{"formula": "Al2Ni2SrO6", "sg": "I4/mcm", "xc": "PBE+U", "a [angstrom]": 9.839, "c [angstrom]": 6.504}
{"formula": "Mg2Cd4Se3Te3", "sg": "P3m1", "case": "at 1.5 GPa", "xc": "DFT-PBEsol", "a [angstrom]": 4.383, "c [angstrom]": 21.45, "crystal density [g/cm^3]": 5.202, "average distance from each atom to its closest neighbor [angstrom]": 2.648, "minimum distance from Te to its nearest neighbors [angstrom]": 2.717, "maximum first-shell bond length around tellurium [angstrom]": 2.795}
{"formula": "InCu2ScO4", "sg": "P2/m", "case": "+0.5% biaxial strain in the (001) plane", "xc": "DFT-PBE", "a [angstrom]": 5.775, "b-axis length [angstrom]": 3.319, "c [angstrom]": 6.072, "crystal density [g/cm^3]": 5.266, "average distance from each atom to its closest neighbor [angstrom]": 1.929, "minimum distance from In to its nearest neighbors [angstrom]": 2.202}
{"formula": "NbTaTiC3", "sg": "I4mm", "xc": "DFT-r2SCAN", "a [angstrom]": 3.137, "c [angstrom]": 13.28, "crystal density [g/cm^3]": 9.091, "average distance from each atom to its closest neighbor [angstrom]": 2.175, "minimum distance from C to its nearest neighbors [angstrom]": 2.160, "maximum first-shell bond length around carbon [angstrom]": 2.297}
{"formula": "Nb5HfN6", "sg": "P-6m2", "xc": "DFT-PBEsol", "a [angstrom]": 2.976, "c [angstrom]": 16.48, "crystal density [g/cm^3]": 9.548, "average distance from each atom to its closest neighbor [angstrom]": 2.191}
{"formula": "SnHfS2Se2", "case": "2D sheet", "xc": "DFT-PBE", "a [angstrom]": 3.719, "b-axis length [angstrom]": 6.606, "average distance from each atom to its closest neighbor [angstrom]": 2.587, "height difference Δz between the highest and lowest atoms [angstrom]": 3.087, "minimum distance from S to its nearest neighbors [angstrom]": 2.500, "maximum first-shell bond length around sulfur [angstrom]": 2.824}
{"formula": "Cd2HgS2Se", "sg": "P3m1", "case": "-2.4% biaxial strain in the (0001) plane", "xc": "DFT-PBEsol", "a [angstrom]": 4.091, "c [angstrom]": 10.50, "crystal density [g/cm^3]": 6.204, "average distance from each atom to its closest neighbor [angstrom]": 2.524, "minimum distance from S to its nearest neighbors [angstrom]": 2.498, "maximum first-shell bond length around sulfur [angstrom]": 2.540}
{"formula": "Zr2MoN3", "sg": "P-3m1", "case": "-2% biaxial strain in the (0001) plane", "xc": "DFT-PBEsol", "a [angstrom]": 3.117, "c [angstrom]": 7.787, "crystal density [g/cm^3]": 8.120, "average distance from each atom to its closest neighbor [angstrom]": 2.207, "minimum distance from Mo to its nearest neighbors [angstrom]": 2.176, "maximum first-shell bond length around molybdenum [angstrom]": 2.176}
{"formula": "MoPtPb2F12", "sg": "C2/m", "xc": "DFT-PBE", "a [angstrom]": 6.894, "b-axis length [angstrom]": 7.452, "c [angstrom]": 10.10, "crystal density [g/cm^3]": 6.211, "average distance from each atom to its closest neighbor [angstrom]": 2.039, "lattice parameter β (conventional cell) [°]": 105.9}
{"formula": "TiMo2VTe8", "sg": "Pm", "xc": "PBE+D3(BJ)", "a [angstrom]": 6.435, "b-axis length [angstrom]": 3.441, "c [angstrom]": 12.98, "crystal density [g/cm^3]": 7.576, "average distance from each atom to its closest neighbor [angstrom]": 2.710, "lattice parameter β (conventional cell) [°]": 90.68}
{"formula": "Ca2NI", "sg": "R-3m", "case": "-1% uniaxial strain along [11-20]", "experiment": "unstrained Ca2NI (R-3m): a = 3.809, c = 21.795 Å", "xc": "DFT-PBEsol", "a [angstrom]": 3.756, "c [angstrom]": 21.65, "crystal density [g/cm^3]": 4.192, "average distance from each atom to its closest neighbor [angstrom]": 2.655, "minimum distance from Ca to its nearest neighbors [angstrom]": 2.460, "maximum first-shell bond length around calcium [angstrom]": 2.485}
{"formula": "AlSc2YN4", "sg": "P2/m", "xc": "DFT (LDA)", "a [angstrom]": 5.464, "b-axis length [angstrom]": 3.157, "c [angstrom]": 5.501, "crystal density [g/cm^3]": 4.872, "average distance from each atom to its closest neighbor [angstrom]": 2.196, "lattice parameter β (conventional cell) [°]": 109.9}
{"formula": "Al10MoNb", "sg": "R-3", "xc": "DFT-r2SCAN", "a [angstrom]": 4.950, "c [angstrom]": 26.35, "crystal density [g/cm^3]": 4.086, "average distance from each atom to its closest neighbor [angstrom]": 2.710}
{"formula": "Nb5TaN6", "sg": "P-6m2", "case": "+1.2% biaxial strain in the (0001) plane", "xc": "DFT-PBE", "a [angstrom]": 3.016, "c [angstrom]": 16.62, "crystal density [g/cm^3]": 9.250, "average distance from each atom to its closest neighbor [angstrom]": 2.222, "minimum distance from Ta to its nearest neighbors [angstrom]": 2.222, "maximum first-shell bond length around tantalum [angstrom]": 2.222}
{"formula": "rhombohedral aluminum carbide", "case": "-1% uniaxial strain along [0001]", "experiment": "unstrained Al4C3 (D71, R-3m): a = 3.33, c = 24.94 Å; unstrained Al4C3 (hexagonal, R-3m): density 2.95 g/cm³ (298 K)", "xc": "DFT-PBE", "a [angstrom]": 3.360, "c [angstrom]": 24.88, "crystal density [g/cm^3]": 2.948, "average distance from each atom to its closest neighbor [angstrom]": 1.968, "minimum distance from C to its nearest neighbors [angstrom]": 1.917, "maximum first-shell bond length around carbon [angstrom]": 2.178}
{"formula": "ordered AlP0.5As0.5", "sg": "Cm", "case": "+1.6% biaxial strain in the (001) plane", "xc": "DFT-PBE", "a [angstrom]": 6.993, "b-axis length [angstrom]": 12.12, "c [angstrom]": 6.846, "crystal density [g/cm^3]": 2.919, "average distance from each atom to its closest neighbor [angstrom]": 2.423, "minimum distance from P to its nearest neighbors [angstrom]": 2.398}
{"formula": "cristobalite-type boron arsenate", "sg": "I-4", "experiment": "a = 4.459, c = 6.796 Å (tetragonal), density 3.64 g/cm³ (tetragonal, 298 K)", "xc": "DFT-PBEsol", "a [angstrom]": 4.523, "c [angstrom]": 6.809, "crystal density [g/cm^3]": 3.570, "average distance from each atom to its closest neighbor [angstrom]": 1.513, "minimum distance from O to its nearest neighbors [angstrom]": 1.473, "maximum first-shell bond length around oxygen [angstrom]": 1.473}
{"formula": "NiIrMn6N2", "sg": "P4/mmm", "case": "at 5 GPa", "xc": "DFT (LDA)", "a [angstrom]": 3.639, "c [angstrom]": 7.268, "crystal density [g/cm^3]": 10.50, "average distance from each atom to its closest neighbor [angstrom]": 1.963, "minimum distance from Ni to its nearest neighbors [angstrom]": 2.573, "maximum first-shell bond length around nickel [angstrom]": 2.574}
{"formula": "ordered Sc0.8In0.2N", "sg": "R-3m", "case": "-0.8% biaxial strain in the (0001) plane", "xc": "DFT-PBEsol", "a [angstrom]": 3.169, "c [angstrom]": 38.95, "crystal density [g/cm^3]": 5.363, "average distance from each atom to its closest neighbor [angstrom]": 2.232, "minimum distance from Sc to its nearest neighbors [angstrom]": 2.210, "maximum first-shell bond length around scandium [angstrom]": 2.240}
{"formula": "Hg2Eu2Mg", "sg": "P4/mbm", "xc": "PBE+U", "a [angstrom]": 8.052, "c [angstrom]": 4.791}
{"formula": "V3Ag2S6Te", "sg": "P-62m", "case": "+1.2% uniaxial strain along [1-100]", "experiment": "unstrained V3Ag2S6Te (P-62m): a = 5.535, c = 8.025 Å (293 K, X-ray diffraction)", "xc": "DFT-r2SCAN", "a [angstrom]": 5.578, "c [angstrom]": 8.021, "crystal density [g/cm^3]": 5.330, "average distance from each atom to its closest neighbor [angstrom]": 2.396, "minimum distance from Te to its nearest neighbors [angstrom]": 2.632, "maximum first-shell bond length around tellurium [angstrom]": 2.632}
{"formula": "Sc4HfZrO10", "sg": "Amm2", "case": "-0.5% biaxial strain in the (001) plane", "xc": "DFT-PBEsol", "a [angstrom]": 10.41, "b-axis length [angstrom]": 3.901, "c [angstrom]": 10.44, "crystal density [g/cm^3]": 4.776, "average distance from each atom to its closest neighbor [angstrom]": 2.033, "minimum distance from Sc to its nearest neighbors [angstrom]": 2.013}
{"formula": "coesite (silica)", "experiment": "a = 7.143, c = 12.36 Å (coesite, 296 K, monoclinic setting with gamma = 120 deg, X-ray diffraction, on the paper's own axes), density 2270 kg/m³ (α tridymite)", "xc": "DFT-PBEsol", "a [angstrom]": 7.176, "b-axis length [angstrom]": 12.44, "c [angstrom]": 7.158, "crystal density [g/cm^3]": 2.873, "average distance from each atom to its closest neighbor [angstrom]": 1.618, "lattice parameter β (conventional cell) [°]": 119.6}
{"formula": "MoSi2-type Hf2Cu", "sg": "I4/mmm", "case": "+1.2% uniaxial strain along [001]", "experiment": "unstrained Hf2Cu (MoSi2 type, I4/mmm): a = 3.17, c = 11.133 Å", "xc": "DFT-PBEsol", "a [angstrom]": 3.121, "c [angstrom]": 11.14, "crystal density [g/cm^3]": 12.87, "average distance from each atom to its closest neighbor [angstrom]": 2.810, "minimum distance from Cu to its nearest neighbors [angstrom]": 2.810, "maximum first-shell bond length around copper [angstrom]": 3.121}
{"formula": "TiNa2O3", "sg": "C2/c", "case": "+1% uniaxial strain along [001]", "experiment": "unstrained TiNa2O3 (phase not stated): density 3.19 g/cm³", "xc": "DFT-PBEsol", "a [angstrom]": 5.298, "b-axis length [angstrom]": 9.177, "c [angstrom]": 11.01, "crystal density [g/cm^3]": 3.574, "average distance from each atom to its closest neighbor [angstrom]": 2.072, "minimum distance from Ti to its nearest neighbors [angstrom]": 1.972}
{"formula": "Al4GaInAs6", "sg": "C222", "xc": "DFT-r2SCAN", "a [angstrom]": 5.750, "b-axis length [angstrom]": 17.19, "c [angstrom]": 5.751, "crystal density [g/cm^3]": 4.335, "average distance from each atom to its closest neighbor [angstrom]": 2.473, "minimum distance from In to its nearest neighbors [angstrom]": 2.609}
{"formula": "Ir3TiO8", "sg": "C2/m", "xc": "DFT-PBEsol", "a [angstrom]": 9.023, "b-axis length [angstrom]": 6.184, "c [angstrom]": 4.524, "crystal density [g/cm^3]": 9.899, "average distance from each atom to its closest neighbor [angstrom]": 1.955, "lattice parameter β (conventional cell) [°]": 90.34}
{"formula": "Sb2MnFeO6", "sg": "R3", "case": "+1% uniaxial strain along [0001]", "xc": "DFT-PBEsol", "a [angstrom]": 5.520, "c [angstrom]": 13.78, "crystal density [g/cm^3]": 6.168, "average distance from each atom to its closest neighbor [angstrom]": 1.955, "minimum distance from Mn to its nearest neighbors [angstrom]": 1.907, "maximum first-shell bond length around manganese [angstrom]": 2.017}
{"formula": "Ta2NbTi2C5", "sg": "R3m", "case": "-2.25% uniaxial strain along [0001]", "xc": "DFT-r2SCAN", "a [angstrom]": 3.144, "c [angstrom]": 37.38, "crystal density [g/cm^3]": 9.503, "average distance from each atom to its closest neighbor [angstrom]": 2.195, "minimum distance from C to its nearest neighbors [angstrom]": 2.177, "maximum first-shell bond length around carbon [angstrom]": 2.229}
{"formula": "HfAl2PbO6", "sg": "Imm2", "xc": "DFT-PBE", "a [angstrom]": 5.449, "b-axis length [angstrom]": 7.524, "c [angstrom]": 5.286, "crystal density [g/cm^3]": 8.209, "average distance from each atom to its closest neighbor [angstrom]": 1.980, "minimum distance from O to its nearest neighbors [angstrom]": 1.854}
{"formula": "WMoO6", "sg": "Amm2", "case": "at 3 GPa", "xc": "DFT-PBE", "a [angstrom]": 7.426, "b-axis length [angstrom]": 5.503, "c [angstrom]": 5.535, "crystal density [g/cm^3]": 5.516, "average distance from each atom to its closest neighbor [angstrom]": 1.798, "minimum distance from O to its nearest neighbors [angstrom]": 1.740}
{"formula": "InAuYMg", "sg": "F-43m", "xc": "DFT-PBE", "a [angstrom]": 7.106, "crystal density [g/cm^3]": 7.867, "average distance from each atom to its closest neighbor [angstrom]": 3.077}